First-principles data

rhombohedral LaAlO3 (space group R-3c, no. 167), under +3.6% shear between [1-100] and [11-20]
functional: LAK
computed band gap: 4.23 eV
experiment: unstrained LaAlO3 (R-3c): band gap 5.6 eV (single crystal, optical measurement)

Fe2Co3MnNi2 (space group Cmmm, no. 65)
functional: DFT (PBEsol)
remark: not the ground state
energy of formation: 0.03 eV per atom

NiRu4Al5 (space group P3m1)
functional: PET-OMat-S (machine-learned potential)
volume: 14.1 Å³ per atom

monoclinic HfO2 (space group P21/c, no. 14), (001) plane strained biaxially by -2.25%
functional: DFT (PBEsol)
lattice constant a: 4.963 Å
lattice constant b: 5.041 Å
lattice constant c: 5.355 Å
density: 10.57 g/cm³
mean distance to the nearest neighbour: 2.033 Å
shortest distance from Hf to its first shell of neighbours: 1.997 Å
experiment: HfO2 (P21/c): a = 5.117, b = 5.175, c = 5.291 Å (on the paper's own axes); unstrained HfO2 (monoclinic, P21/c): density 10.3 g/cm³ (powder)